## cassiterite (SnO2)
PBE results
volume: 13 Å³/atom
observed: volume = 11.97 Å³/atom (diffraction)

## HfSnS4 [P3m1, No. 156], Cl incorporated on the S sublattice (site 1 of 4), 1/16 substitution
PBE+D3(BJ) results
calculated widest gap near the Fermi level: 0.967 eV
calculated gap between filled and empty levels: 0.000 eV

## Pt2Al3(10-10) slab [P-3m1, No. 164], 10.9 Å thick
LDA results
work function: 4.7 eV

## Ga4Al2P5N [C2], Si substituting for Al, 1 in 6
PBEsol results
substitution energy: 1.3 eV